DFT results

cubic magnesium peroxide, (110) plane strained biaxially by +0.5%; DFT-LDA; wavenumber of the lowest-lying optical phonon at the Brillouin zone centre (negative if imaginary): 219.3 1/cm; direction-averaged optical dielectric constant: 3.012; directionally averaged long-wavelength refractive index: 1.735
macedonite (PTO), (001) in-plane biaxial strain of +1.6%, no out-of-plane cell relaxation; DFT (PBEsol); wavenumber of the lowest-lying optical phonon at the Brillouin zone centre (negative if imaginary): 81.68 1/cm; direction-averaged optical dielectric constant: 7.045; directionally averaged long-wavelength refractive index: 2.654; Δn (n<sub>e</sub> − n<sub>o</sub>): -0.102; vs experiment: unstrained PbTiO3 (P4mm): electronic permittivity 6.25, refractive index 2.668 (ceramic, at 633 nm, 300 K, ellipsometry)
ordered ZnS<sub>0.5</sub>Te<sub>0.5</sub> [P-4m2, #115]; PET-OMat-S (machine-learned potential); wavenumber of the lowest-lying optical phonon at the Brillouin zone centre (negative if imaginary): 62.82 1/cm
Ge3C [P3m1]; PET-OMAD-S (machine-learned potential); wavenumber of the lowest-lying optical phonon at the Brillouin zone centre (negative if imaginary): 32.18 1/cm
PbSi<sub>7</sub>C<sub>8</sub> [P3m1, #156]; MACE-MPA-0 (machine-learned potential); wavenumber of the lowest-lying optical phonon at the Brillouin zone centre (negative if imaginary): 57.99 1/cm
MoSeTe [P-6m2, #187], (0001) plane strained biaxially by +1.2%; rev-vdW-DF2; wavenumber of the lowest-lying optical phonon at the Brillouin zone centre (negative if imaginary): 25.47 1/cm
Mn<sub>2</sub>AuNiSb<sub>2</sub> [P-62m, #189]; PET-OMat-S (machine-learned potential); wavenumber of the lowest-lying optical phonon at the Brillouin zone centre (negative if imaginary): -42.76 1/cm
LuScIn<sub>2</sub>N<sub>4</sub> [Cm, #8]; PET-OMAD-S (machine-learned potential); wavenumber of the lowest-lying optical phonon at the Brillouin zone centre (negative if imaginary): 121.0 1/cm